Crystal; Symmetry; System; Functional; Remark; Result; expt.
SrBi2O6; P-31m; -; HSE06; -; "calculated widest gap near the Fermi level 2.759 eV; calculated gap between filled and empty levels 2.759 eV"; band gap = 1.93 eV (PbSb2O6 type)
RhPCl2; -; As_{P} in a sheet, 1 in 9; HSE03; -; "calculated widest gap near the Fermi level 2.833 eV; calculated gap between filled and empty levels 2.833 eV"; -
tetragonal STO; I4/mcm; Na_{Ti}, 1 in 8; r2SCAN; -; "calculated widest gap near the Fermi level 2.344 eV; calculated gap between filled and empty levels 0.000 eV"; undoped SrTiO3 (perovskite, I4/mcm): band gap = 3.26 eV (single crystal, 3 K, optical absorption)
LiRuBi2O6; P21/c; Sn substituting for Bi, 1 in 8; r²SCAN+rVV10; not the ground state; "calculated widest gap near the Fermi level 0.353 eV; calculated gap between filled and empty levels 0.353 eV"; -
nickel tantalate; P42/mnm; -; r²SCAN0; -; "calculated widest gap near the Fermi level 5.618 eV; calculated gap between filled and empty levels 5.618 eV; largest spin moment on one atom 1.792 μB"; ordered moment = 1.93 μB (tri-rutile, for Ni, 2 K, neutron powder diffraction)
TiMnO4; P21/c; V_{O}[0] (next to 2 Mn and 1 Ti), 36-atom cell; HSE06; -; "calculated widest gap near the Fermi level 2.069 eV; calculated gap between filled and empty levels 2.069 eV; net spin moment of the cell 0.000 μB; largest spin moment on one atom 3.333 μB"; -
BiTeO4; P1; I substituting for Te (3-fold site), 1 in 8; r2SCAN; -; "calculated widest gap near the Fermi level 1.444 eV; calculated gap between filled and empty levels 0.000 eV"; -
Zn4SSeTe2; R3m; Cl_{Se} (site 2 of 2), 1 in 6; HSE06; -; "calculated widest gap near the Fermi level 0.892 eV; calculated gap between filled and empty levels 0.000 eV"; -
Na4TlI5; Immm; Li_{Na} (site 1 of 2), 1 in 12; N12-SX; -; "calculated widest gap near the Fermi level 3.831 eV; calculated gap between filled and empty levels 3.831 eV"; -
In3Ga3P5As; Pm; As_{Ga}[0] (site 2 of 3), 24-atom cell; HSE06; -; "calculated widest gap near the Fermi level 0.284 eV; calculated gap between filled and empty levels 0.284 eV; net spin moment of the cell 0.000 μB; largest spin moment on one atom 0.000 μB"; -
In4Ga4P3As5; Pm; -; r²SCAN+D3(BJ)-ATM+SOC; -; "calculated widest gap near the Fermi level 0.650 eV; calculated gap between filled and empty levels 0.650 eV"; -
BeSnPAs; I212121; -; HSE06; -; "calculated widest gap near the Fermi level 1.402 eV; calculated gap between filled and empty levels 1.402 eV"; -
delafossite silver aluminate; R-3m; P_{O}, 1 in 26; PBE0; doubtful: the run may have ended in a false, metastable or unconverged electronic or spin state; "calculated widest gap near the Fermi level 1.292 eV; calculated gap between filled and empty levels 0.000 eV"; undoped AgAlO2 (R-3m): optical gap = 3.6 eV (powder, diffuse reflectance)
monoclinic indium germanate; -; Ta_{In}, 25% Ta; HSE06; -; "calculated widest gap near the Fermi level 2.983 eV; calculated gap between filled and empty levels 1.000 eV"; undoped In2Ge2O7 (C2/m): band gap = 4.43 eV
Al2AsSb; I-42d; Pb_{Al}, 1 in 20; PBEsol; -; "calculated widest gap near the Fermi level 0.782 eV; calculated gap between filled and empty levels 0.000 eV"; -
wurtzite GaP; P63mc; Re substituting for Ga, 5.56% Re; PBEsol; doubtful; calculated widest gap near the Fermi level 0.293 eV; GaP (wurtzite, P63mc): band gap = 2.13 eV (nanostructure, 4 K)
α-niobium dioxide; -; -; vdW-DF-cx; -; "calculated widest gap near the Fermi level 0.414 eV; calculated gap between filled and empty levels 0.414 eV"; band gap = 0.88 eV
K2PdS2; Immm; Ga_{Pd}, 1 in 7; PBEsol; -; "calculated widest gap near the Fermi level 1.058 eV; calculated gap between filled and empty levels 0.000 eV"; -
HfCl2Br2; P2/c; -; r2SCAN; -; "calculated widest gap near the Fermi level 3.740 eV; calculated gap between filled and empty levels 3.740 eV"; -
Cd3HgZn2Te6; P3m1; As_{Te} (site 6 of 6), 16.7% As; SCAN+rVV10; -; "calculated widest gap near the Fermi level 0.223 eV; calculated gap between filled and empty levels 0.000 eV"; -
zinc silicate-II; -; W_{Si}, 1 in 4; HSE12; -; "calculated widest gap near the Fermi level 3.641 eV; calculated gap between filled and empty levels 0.829 eV; net spin moment of the cell 2 μB; largest spin moment on one atom 0.951 μB"; undoped Zn2SiO4 (willemite, R-3): band gap = 5.4 eV
Zr2TiGeO8; C222; neutral Zr vacancy, 48-atom cell; DD-r²SCANH; doubtful; calculated widest gap near the Fermi level 2.269 eV; -
wolframite-type gallium tantalate; P2/c; Zn_{Ta}, 1 in 4; HISS; -; "calculated widest gap near the Fermi level 2.632 eV; calculated gap between filled and empty levels 0.425 eV; net spin moment of the cell 3 μB; largest spin moment on one atom 0.842 μB"; undoped GaTaO4 (P2/c): band gap = 4.61 eV (powder, diffuse reflectance)
MgSc2MnO6; R-3; -; HSE06; -; "calculated widest gap near the Fermi level 4.038 eV; calculated gap between filled and empty levels 4.038 eV; largest spin moment on one atom 2.749 μB"; -
Cu3NbS3Se; R3m; Co_{Cu}, 1 in 12; DD-PBE0; -; "calculated widest gap near the Fermi level 2.407 eV; calculated gap between filled and empty levels 2.407 eV; net spin moment of the cell 2 μB; largest spin moment on one atom 1.897 μB"; -
AgGeTaO5; C2/c; -; HSE06; -; "calculated widest gap near the Fermi level 3.959 eV; calculated gap between filled and empty levels 3.959 eV"; -
HgCdSTe; R3m; V_{Te}[0], 28-atom cell; N12; -; "calculated widest gap near the Fermi level 0.993 eV; calculated gap between filled and empty levels 0.993 eV"; -
Na2Ga2GeSe6; Fdd2; -; DD-r²SCANH; -; "calculated widest gap near the Fermi level 3.462 eV; calculated gap between filled and empty levels 3.462 eV"; -
ZnWO4; P2/c; Mo substituting for W, 1 in 4; r²SCAN+D3(BJ)-ATM; -; "calculated widest gap near the Fermi level 2.950 eV; calculated gap between filled and empty levels 2.950 eV"; -
In7GaP6As2; P3m1; Sn_{In} (site 7 of 7), 1 in 21; HSE06; -; "calculated widest gap near the Fermi level 0.292 eV; calculated gap between filled and empty levels 0.000 eV"; -
Cd7HgS6Te2; P3m1; neutral S vacancy (site 2 of 6), 48-atom cell; B1WC; -; "calculated widest gap near the Fermi level 0.330 eV; calculated gap between filled and empty levels 0.330 eV"; -
Sn3GeSi2; Cm; As_{Sn} (site 2 of 6), 1 in 18; HSE06; -; "calculated widest gap near the Fermi level 0.245 eV; calculated gap between filled and empty levels 0.000 eV"; -